compound	symmetry	case	expt.	method	remark	result
monoclinic AlO$_{3}$Sc	P2$_{1}$/m	T = 300 K	-	r²SCAN	-	lattice thermal conductivity (a) 25 W/(m K); lattice thermal conductivity (b) 37 W/(m K); lattice thermal conductivity (c) 26 W/(m K)
CuBe2GaSe4	I-42m	at 600 K	-	r²SCAN	-	lattice thermal conductivity 7.4 W/(m K); isotopically pure lattice thermal conductivity 7.5 W/(m K); lattice thermal conductivity in 100 nm grains 4.2 W/(m K); lattice thermal diffusivity 3.6 mm²/s; isochoric heat capacity 2.06 MJ/(m³ K); heat capacity weighted anharmonic linewidth percent of frequency 2.3
trigonal F$_{6}$GeNi	P-31c	T = 600 K	-	r2SCAN+U	-	lattice thermal conductivity 4.3 W/(m K); isotopically pure lattice thermal conductivity 4.3 W/(m K); lattice thermal conductivity in 100 nm grains 3.5 W/(m K); lattice thermal diffusivity 1.2 mm²/s; isochoric heat capacity 3.50 MJ/(m³ K); heat capacity weighted anharmonic linewidth percent of frequency 4.1
chalcopyrite N$_{2}$SnZn	-	T = 300 K	-	r²SCAN	-	lattice thermal conductivity (a) 46 W/(m K); lattice thermal conductivity (b) 46 W/(m K); lattice thermal conductivity (c) 52 W/(m K)
MgSnTeO6	P321	at 600 K	-	r²SCAN	-	lattice thermal conductivity (a) 4.2 W/(m K); lattice thermal conductivity (b) 4.2 W/(m K); lattice thermal conductivity (c) 3.8 W/(m K)
monoclinic Ag$_{2}$Al$_{2}$Se$_{3}$Te	C2	T = 300 K	-	r2SCAN+rVV10	-	lattice thermal conductivity 0.71 W/(m K); isotopically pure lattice thermal conductivity 0.71 W/(m K); lattice thermal conductivity in 100 nm grains 0.60 W/(m K); lattice thermal diffusivity 0.47 mm²/s; isochoric heat capacity 1.50 MJ/(m³ K); heat capacity weighted anharmonic linewidth percent of frequency 4.7
monoclinic BaO$_{7}$V$_{2}$Zn	P2$_{1}$/c	T = 300 K	-	r²SCAN	-	lattice thermal conductivity 0.87 W/(m K); isotopically pure lattice thermal conductivity 0.88 W/(m K); lattice thermal conductivity in 100 nm grains 0.84 W/(m K); lattice thermal diffusivity 0.40 mm²/s; isochoric heat capacity 2.19 MJ/(m³ K); heat capacity weighted anharmonic linewidth percent of frequency 6.0
orthorhombic FePS	Pmn2$_{1}$	T = 300 K	-	r²SCAN	metallic, and in good metals electrons carry most of the heat; the lattice part leaves out scattering by electrons, so may be too high	lattice thermal conductivity (a) 40 W/(m K); lattice thermal conductivity (b) 48 W/(m K); lattice thermal conductivity (c) 44 W/(m K)
monoclinic BaCuO$_{3}$Sr	C2/m	T = 600 K	-	r²SCAN	-	lattice thermal conductivity (a) 2.9 W/(m K); lattice thermal conductivity (b) 3.2 W/(m K); lattice thermal conductivity (c) 2.2 W/(m K)
hexagonal Cl$_{9}$Rb$_{3}$Ru$_{2}$	P6$_{3}$/mmc	T = 300 K	-	r2SCAN+rVV10	-	lattice thermal conductivity (a) 0.63 W/(m K); lattice thermal conductivity (b) 0.63 W/(m K); lattice thermal conductivity (c) 0.67 W/(m K)
SrRuVO6	P3	at 300 K	-	r²SCAN	-	lattice thermal conductivity 4.5 W/(m K); isotopically pure lattice thermal conductivity 4.5 W/(m K); lattice thermal conductivity in 100 nm grains 3.4 W/(m K); lattice thermal diffusivity 1.9 mm²/s; isochoric heat capacity 2.35 MJ/(m³ K); heat capacity weighted anharmonic linewidth percent of frequency 2.8
rhombohedral AlBi2CrO6	R3	absolute temperature 600 K	-	r2SCAN+U	-	lattice thermal conductivity 2.5 W/(m K); isotopically pure lattice thermal conductivity 2.5 W/(m K); lattice thermal conductivity in 100 nm grains 2.0 W/(m K); lattice thermal diffusivity 0.73 mm²/s; isochoric heat capacity 3.35 MJ/(m³ K); heat capacity weighted anharmonic linewidth percent of frequency 7.9
tetragonal OSr$_{2}$Te	P4/nmm	T = 600 K	-	r2SCAN+rVV10	-	lattice thermal conductivity 2.2 W/(m K); isotopically pure lattice thermal conductivity 2.2 W/(m K); lattice thermal conductivity in 100 nm grains 1.9 W/(m K); lattice thermal diffusivity 1.4 mm²/s; isochoric heat capacity 1.52 MJ/(m³ K); heat capacity weighted anharmonic linewidth percent of frequency 4.8
SrLaAgSe3	Pnma	at 300 K	-	r2SCAN+rVV10	-	lattice thermal conductivity (a) 1.1 W/(m K); lattice thermal conductivity (b) 1.8 W/(m K); lattice thermal conductivity (c) 0.91 W/(m K)
orthorhombic F$_{4}$NaTi	Pbcn	T = 300 K	-	r2SCAN+U	-	lattice thermal conductivity 2.3 W/(m K); isotopically pure lattice thermal conductivity 2.4 W/(m K); lattice thermal conductivity in 100 nm grains 2.1 W/(m K); lattice thermal diffusivity 0.88 mm²/s; isochoric heat capacity 2.66 MJ/(m³ K); heat capacity weighted anharmonic linewidth percent of frequency 4.7
trigonal N$_{2}$SZr$_{2}$	P-3m1	T = 600 K	-	r²SCAN	-	lattice thermal conductivity (a) 9.1 W/(m K); lattice thermal conductivity (b) 9.1 W/(m K); lattice thermal conductivity (c) 4.3 W/(m K)
tetragonal O$_{4}$V$_{2}$Zn	I4$_{1}$/a	T = 300 K	-	r2SCAN+U	-	lattice thermal conductivity 27 W/(m K); isotopically pure lattice thermal conductivity 27 W/(m K); lattice thermal conductivity in 100 nm grains 11 W/(m K); lattice thermal diffusivity 9.2 mm²/s; isochoric heat capacity 2.93 MJ/(m³ K); heat capacity weighted anharmonic linewidth percent of frequency 0.89
MgCoPdO4	Imma	at 300 K	-	r2SCAN+U	-	lattice thermal conductivity (a) 23 W/(m K); lattice thermal conductivity (b) 30 W/(m K); lattice thermal conductivity (c) 20 W/(m K)
cubic Al$_{5}$CuSe$_{8}$	F-43m	T = 300 K	-	r²SCAN	-	lattice thermal conductivity 5.6 W/(m K); isotopically pure lattice thermal conductivity 5.7 W/(m K); lattice thermal conductivity in 100 nm grains 3.1 W/(m K); lattice thermal diffusivity 3.1 mm²/s; isochoric heat capacity 1.82 MJ/(m³ K); heat capacity weighted anharmonic linewidth percent of frequency 2.1
LuCu2O4	C2/c	at 600 K	-	r²SCAN	-	lattice thermal conductivity (a) 6.6 W/(m K); lattice thermal conductivity (b) 6.7 W/(m K); lattice thermal conductivity (c) 6.8 W/(m K)
half-Heusler AgMgSb	-	T = 300 K	AgMgSb (I-4c2): thermal conductivity 0.85 W/(m K) (300 K, less the electrons' part, fit to measured lattice thermal conductivity)	r2SCAN+rVV10	-	lattice thermal conductivity 3.6 W/(m K); isotopically pure lattice thermal conductivity 3.6 W/(m K); lattice thermal conductivity in 100 nm grains 2.4 W/(m K); lattice thermal diffusivity 2.1 mm²/s; isochoric heat capacity 1.75 MJ/(m³ K); heat capacity weighted anharmonic linewidth percent of frequency 3.0
RbBe2P3O10	C2/c	at 600 K	-	r²SCAN	-	lattice thermal conductivity (a) 2.1 W/(m K); lattice thermal conductivity (b) 1.5 W/(m K); lattice thermal conductivity (c) 1.3 W/(m K)
tetragonal CdMg$_{2}$O$_{4}$Zn	I-42m	T = 300 K	-	r²SCAN	-	lattice thermal conductivity (a) 26 W/(m K); lattice thermal conductivity (b) 26 W/(m K); lattice thermal conductivity (c) 14 W/(m K)
tetragonal Al$_{2}$MnTe$_{4}$	I-42m	T = 300 K	-	r2SCAN+rVV10	-	lattice thermal conductivity (a) 7.7 W/(m K); lattice thermal conductivity (b) 7.7 W/(m K); lattice thermal conductivity (c) 3.9 W/(m K)